Simulation summary

- stannite-type Cu₂ZnGeTe₄: r²SCAN (remark: without dispersion, so weakly bound layers or chains may lie too far apart) a 6.027 angstrom, unit cell dimension c 11.980 angstrom; vs expt.: a = 5.977, c = 11.883 Å (stannite, 300 K)
- Lu₄Rh₇Ge₆ (No. 229): r²SCAN a 8.258 angstrom; vs expt.: a = 8.244 Å (diffraction)
- Ca,O-codoped wurtzite AlN with 2.08% of the cation sites occupied by Ca and 2.08% of the anion sites by O, cell and ions relaxed to zero stress, single Al₄₇CaN₄₇O SQS cell: HSE06 (remark: not checked against measurements) lattice constant a 3.118 angstrom, c-axis length 4.977 angstrom
- o-Hf₀.₅Zr₀.₅O₂ (Pca2₁, polar) with 3.12% of O sites vacant and uncompensated, cell and ions relaxed to zero stress, single Hf₁₆Zr₁₆O₆₂ SQS cell: HSE06 (remark: not checked against measurements) lattice constant a 5.251 angstrom, b-axis lattice constant 5.047 angstrom, c-axis length 5.057 angstrom
- layered hexagonal (held flat) GaN with As on 8.33% of the anion sites, Ga₄₈N₄₄As₄ supercell, zero stress: PBEsol (remark: not checked against measurements) lattice constant a 3.353 angstrom, c-axis length 5.000 angstrom
- w-Al₀.₆₇Sc₀.₃₃N:Ga with Ga at 16.7% of cation sites, (0001) film, +1% biaxial strain, one Al₂₄Sc₁₆Ga₈N₄₈ SQS: LDA (remark: not checked against measurements) lattice constant a 3.282 angstrom, c-axis length 4.912 angstrom
- rutile TiO₂, epitaxial (111) film, 50% of the misfit to MoO₂ accommodated elastically, space group C2/c, undistorted rutile axes with a ≤ b: r²SCAN+rVV10 (remark: not checked against measurements) a 4.653 angstrom, b-axis length 4.653 angstrom, cell length c 2.937 angstrom, volume per f.u. 31.77 Å^3, largest departure of a unit-cell angle from 90° 1.6 °
- planar-constrained hexagonal h-GaN with 4.17% of the cations replaced by Ca and 4.17% by Si, cell and ions relaxed to zero stress, single Ga₄₄Ca₂Si₂N₄₈ SQS cell: PBEsol (remark: not checked against measurements) lattice constant a 3.330 angstrom, c-axis length 4.672 angstrom
- zinc blende Al0.83Sc0.17N with Lu on 4.17% of the cation sites, stress-free, one quasi-random Al38Sc8Lu2N48 cell: LDA (remark: not checked against measurements) lattice constant a 4.448 angstrom
- rutile-phase TiO₂ containing 1 Ba in place of Ti and 1 vacant O site per 8 formula units, most stable configuration found, cell and ions fully relaxed, Cm symmetry, ideal rutile axes (a ≤ b): LDA (remark: not checked against measurements; the rutile cell is partly reconstructed) a 4.994 angstrom, b-axis length 4.994 angstrom, cell length c 2.955 angstrom, volume per f.u. 35.98 Å^3, largest departure of a unit-cell angle from 90° 12.3 °
- rutile SnO₂: HSE06 (as a correction to r²SCAN forces) a 4.756 angstrom, unit cell dimension c 3.194 angstrom; vs expt.: a = 4.738, c = 3.188 Å (rutile, 299 K, X-ray diffraction)
- w-Al₀.₆₇Sc₀.₃₃N:Gd with Gd at 12.5% of cation sites, cell and ions relaxed to zero stress, single Al₂₆Sc₁₆Gd₆N₄₈ SQS cell: r²SCAN (remark: not checked against measurements) lattice constant a 3.370 angstrom, c-axis length 5.062 angstrom
- zb-AlN:B with B on 12.5% of cation sites, cell and ions relaxed to zero stress, single Al₄₂B₆N₄₈ SQS cell: r²SCAN+rVV10 (remark: not checked against measurements) lattice constant a 4.276 angstrom
- La₃Ga (No. 221): RPBE (remark: the lattice has imaginary phonons at 295 K in one or more functionals) a 5.014 angstrom
- BaSnO₃ in its perovskite form, (110) epilayer with 0% biaxial strain, sp. gr. C2/m, pseudocubic a ≤ b: LDA (remark: not checked against measurements; its symmetry isn't settled) a 4.083 angstrom, b-axis length 4.088 angstrom, cell length c 4.085 angstrom, volume per f.u. 68.18 Å^3, average cation–anion–cation bond angle between linked octahedra 176.3 °
- anatase TiO2 with 1 Ga for Ti and 1 Ta for Ti in 16 formula units, lowest arrangement found, stress-free, space group Pmm2, the ideal anatase cell's axes a ≤ b: LDA (remark: not checked against measurements) a 3.745 angstrom, b-axis length 3.747 angstrom, cell length c 9.541 angstrom, volume per f.u. 33.47 Å^3
- rutile-phase TiO₂ containing 2 Al in place of Ti and 1 vacant O site per 8 formula units, min-energy config. found, (101) film, 50% of full strain to IrO₂ lattice, SG P1, ideal rutile axes: PBEsol (remark: not checked against measurements) a 4.573 angstrom, b-axis length 4.511 angstrom, cell length c 2.951 angstrom, volume per f.u. 30.42 Å^3, largest departure of a unit-cell angle from 90° 1.9 °
- w-Al₀.₆₇Sc₀.₃₃N:La with La at 8.33% of cation sites, (0001) film, -3% biaxial strain, one Al₂₈Sc₁₆La₄N₄₈ SQS: r²SCAN+rVV10 (remark: not checked against measurements) lattice constant a 3.229 angstrom, c-axis length 5.261 angstrom
- o-Hf₀.₅Zr₀.₅O₂ (Pca2₁, polar) with 3.12% of O sites vacant and uncompensated, (001) film, 0% biaxial strain, one Hf₁₆Zr₁₆O₆₂ SQS: r²SCAN+rVV10 (remark: not checked against measurements) lattice constant a 5.247 angstrom, b-axis lattice constant 5.041 angstrom, c-axis length 5.044 angstrom
- ZrO₂:Ge (Pca2₁, Ge on 6.25% of cation sites), (001) film, -3% biaxial strain, one Zr₃₀Ge₂O₆₄ SQS: r²SCAN+rVV10 (remark: not checked against measurements) lattice constant a 5.137 angstrom, b-axis lattice constant 4.891 angstrom, c-axis length 5.169 angstrom
- 180° (010) wall between ferroelectric domains of Pca21 orthorhombic Hf₀.₈₇₅Ti₀.₁₂₅O₂, tetragonal distortion of equal sign in both domains, polar layers at the same height, 1 random configuration, cell size 216 sites: r²SCAN+rVV10 a-axis lattice parameter (single domain) 5.212 angstrom, lattice constant b (of a single domain) 4.979 Å, c-axis lattice parameter (single domain) 5.015 angstrom
- wurtzite Al0.67Sc0.33N with Ti on 18.8% of the cation sites and compensating vacancies on 6.25% of the cation sites, stress-free, one quasi-random Al20Sc16Ti9N48 cell: r²SCAN+rVV10 (remark: not checked against measurements) lattice constant a 3.431 angstrom, c-axis length 4.464 angstrom
- wurtzite AlN with Mg on 25% of the cation sites and W on 8.33% of the cation sites, stress-free, one quasi-random Al32Mg12W4N48 cell: PBEsol (remark: not checked against measurements) lattice constant a 3.215 angstrom, c-axis length 5.046 angstrom
- rock salt Al0.75Sc0.25N with Ca on 4.17% of the cation sites and Zr on 4.17% of the cation sites, stress-free, one quasi-random Al32Sc12Zr2Ca2N48 cell: PBEsol (remark: not checked against measurements) lattice constant a 4.234 angstrom
- polar orthorhombic (Pca21) HfO₂ with 6.25% Si on the cation sites, the dopants filling adjacent cation planes in turn, normal to the b axis, Hf₃₀Si₂O₆₄ supercell, zero stress: r²SCAN (remark: not checked against measurements) lattice constant a 5.256 angstrom, b-axis lattice constant 5.029 angstrom, c-axis length 5.051 angstrom
- wurtzite AlN with Ca on 25% of the cation sites and Ti on 25% of the cation sites, stress-free, one quasi-random Al24Ca12Ti12N48 cell: PBEsol (remark: not checked against measurements) lattice constant a 3.337 angstrom, c-axis length 5.098 angstrom
- Hf₀.₅Zr₀.₅O₂:Te (Pca2₁, Te on 6.25% of cation sites), cell and ions relaxed to zero stress, single Hf₁₅Zr₁₅Te₂O₆₄ SQS cell: LDA (remark: not checked against measurements) lattice constant a 5.220 angstrom, b-axis lattice constant 5.013 angstrom, c-axis length 5.026 angstrom
- LuOs₂Si₂ (No. 139): RPBE a 4.1756 angstrom, unit cell dimension c 9.6386 angstrom; vs expt.: a = 4.12, c = 9.573 Å
- perovskite CaTiO₃ with 1 substitutional Mg_Ti and 1 V_O in 8 formula units, minimum-energy configuration among those sampled, fully optimized, P1 symmetry, a ≤ b ≤ c in pseudocubic notation: LDA (remark: not checked against measurements) a 3.765 angstrom, b-axis length 3.780 angstrom, cell length c 3.780 angstrom, volume per f.u. 53.78 Å^3, average cation–anion–cation bond angle between linked octahedra 152.9 °, largest departure of a unit-cell angle from 90° 1.3 °
- layered hexagonal phase of AlN with a lanthanum cation fraction of 8.33%, constrained to stay flat, lattice-matched in plane to wurtzite (0001), biaxially strained by -1%, one SQS supercell (Al₄₄La₄N₄₈): r²SCAN (remark: not checked against measurements) lattice constant a 3.152 angstrom, c-axis length 5.051 angstrom
- Pca2_1 HfO₂:(Al,Si) with 12.5% Al and 6.25% Si on the cation sublattice and 3.12% charge-compensating V_O on the O sublattice, cell and ions relaxed to zero stress, single Hf₂₆Al₄Si₂O₆₂ SQS cell: PBEsol (remark: not checked against measurements) lattice constant a 5.230 angstrom, b-axis lattice constant 4.979 angstrom, c-axis length 5.007 angstrom
- a (111) superlattice of perovskite SrTiO3 and CaHfO3, 1 and 1 cation planes in turn, stress-free, space group Pc, pseudocubic axes a ≤ b ≤ c: r²SCAN+rVV10 (remark: not checked against measurements) a 3.936 angstrom, b-axis length 3.948 angstrom, cell length c 3.948 angstrom, volume per f.u. 61.34 Å^3, average cation–anion–cation bond angle between linked octahedra 156.0 °, largest departure of a unit-cell angle from 90° 0.6 °